Q: What does DFT-HSE06 give for monoclinic Cs3Mg2ZnAs3 in C2/m?
A: The calculated smallest direct gap is 1.52 eV and the calculated SOC-corrected band gap is 1.37 eV.

Q: What does DFT-HSE06 give for monoclinic YV3O6 in C2/m?
A: The calculated smallest direct gap is 2.53 eV.

Q: What does DFT-HSE06 give for trigonal GaAlSeS2 in P-3m1?
A: The calculated smallest direct gap is 2.96 eV.

Task: estimate the DFT-HSE06 result for tetragonal AgIn3Sb2Te2 in P-4m2.
Answer: calculated smallest direct gap 0.45 eV and calculated SOC-corrected band gap 0.22 eV

Task: estimate the HSE06+D3 result for PtSeO3 in P21/m.
Answer: calculated smallest direct gap 3.56 eV, calculated SOC-corrected band gap 3.25 eV, density 7.40 g cm⁻³ and formation energy ΔE_cp relative to the most competing phases 54 meV/atom

Task: estimate the DFT-HSE06 result for orthorhombic Li2CuI3 in Cmc21.
Answer: calculated smallest direct gap 4.19 eV

Q: What does DFT-HSE06 give for tetragonal K3SiF7 in P4/mbm?
A: The calculated smallest direct gap is 8.43 eV.

Task: estimate the DFT-HSE06 result for Ca4Ta2O9 in P-3c1.
Answer: calculated smallest direct gap 6.28 eV

Q: What does DFT-HSE06 give for Ba2Hf2Si3O12 in P213?
A: The calculated smallest direct gap is 6.24 eV and the calculated SOC-corrected band gap is 6.23 eV.

Task: estimate the DFT-HSE06 result for orthorhombic CsLiAl3SbTe4 in Pmm2.
Answer: calculated smallest direct gap 1.82 eV and calculated SOC-corrected band gap 1.67 eV

Task: estimate the DFT-HSE06 result for orthorhombic Ho2MgGeO6 in Pca21 (remark: 4f levels left out).
Answer: calculated smallest direct gap 4.96 eV

Q: What does DFT-HSE06 give for ilmenite NiTiO3 in R-3?
A: The calculated smallest direct gap is 4.40 eV, the density is 5.11 g cm⁻³ and the formation energy ΔE_cp relative to the most competing phases is 0 meV/atom.
In experiments on it, the density is 5 g/cm³ (hexagonal, 298 K).

Q: What does DFT-HSE06 give for orthorhombic CsKAu2 in Pmmn?
A: The calculated smallest direct gap is 0.26 eV and the calculated SOC-corrected band gap is 0.23 eV.

Task: estimate the DFT-HSE06 result for NaLa4GaS8 in I-4.
Answer: calculated smallest direct gap 1.67 eV

Task: estimate the DFT-HSE06 result for triclinic Rb4GeO3(O2) in P-1.
Answer: calculated smallest direct gap 3.98 eV, calculated SOC-corrected band gap 3.95 eV, density 3.93 g cm⁻³ and formation energy ΔE_cp relative to the most competing phases 58 meV/atom

Q: What does DFT-HSE06 give for triclinic Cu2Ti5O11 in P-1?
A: The calculated smallest direct gap is 2.31 eV.

Q: What does DFT-HSE06 give for monoclinic Bi2ZnSnO8 in C2/c?
A: The calculated smallest direct gap is 1.08 eV.

Task: estimate the DFT-HSE06 result for orthorhombic NaBe2Ge3P7 in Pmmn.
Answer: calculated smallest direct gap 0.64 eV

Q: What does DFT-HSE06 give for hexagonal CaTe in P63/mmc?
A: The calculated smallest direct gap is 3.16 eV.

Task: estimate the DFT-HSE06 result for AlVO4 in R-3.
Answer: calculated smallest direct gap 4.56 eV

Q: What does r²SCANh give for monoclinic CuCdAlS3 in Cm?
A: The calculated smallest direct gap is 1.81 eV, the calculated SOC-corrected band gap is 1.81 eV, the density is 4.05 g cm⁻³ and the formation energy ΔE_cp relative to the most competing phases is 29 meV/atom.

Q: What does DFT-HSE06 give for MoRe2As7 in Fmm2?
A: The calculated smallest direct gap is 1.49 eV.

Q: What does DFT-HSE06 give for InAl3N4 in I-42m?
A: The calculated smallest direct gap is 3.76 eV.

Q: What does r²SCAN+U give for trigonal Ni5MnO6 in P-3m1?
A: The calculated smallest direct gap is 2.92 eV.

Q: What does DFT-r2SCAN give for trigonal MgTa2O6 in P-31m?
A: The calculated smallest direct gap is 4.37 eV.
Experiment gives MgTa2O6 (P42/mnm) an optical gap of 4.28 eV (at an unstated temperature, from the absorption edge in transmission, on a single crystal).

Task: estimate the DFT-HSE06 result for MgPH in C2.
Answer: calculated smallest direct gap 2.94 eV, density 1.67 g cm⁻³ and formation energy ΔE_cp relative to the most competing phases 15 meV/atom

Task: estimate the DFT-HSE06 result for CaB2O4(I).
Answer: calculated smallest direct gap 7.31 eV

Q: What does DFT-HSE06 give for tetragonal SrPbS4 in P4/nbm?
A: The calculated smallest direct gap is 2.58 eV and the calculated SOC-corrected band gap is 1.71 eV.

Task: estimate the r²SCANh result for triclinic La8PdTa6MoO32 in P1.
Answer: calculated smallest direct gap 2.20 eV, calculated SOC-corrected band gap 2.18 eV, density 7.44 g cm⁻³ and formation energy ΔE_cp relative to the most competing phases 27 meV/atom

Task: estimate the DFT-HSE06 result for tetragonal Ag2Si2O5 in I4/mcm.
Answer: calculated smallest direct gap 3.07 eV

Q: What does DFT-HSE06 give for beta-TaON?
A: The calculated smallest direct gap is 3.40 eV, the calculated SOC-corrected band gap is 3.16 eV, the density is 11.01 g cm⁻³ and the formation energy ΔE_cp relative to the most competing phases is -38 meV/atom.
In experiments on TaON (P21/c), the smallest direct gap is 2.67 eV (powder, optical) and the band gap is 2.37 eV (powder, optical).

Task: estimate the DFT-HSE06 result for orthorhombic BiAsO3 in Pna21.
Answer: calculated smallest direct gap 4.06 eV and calculated SOC-corrected band gap 3.57 eV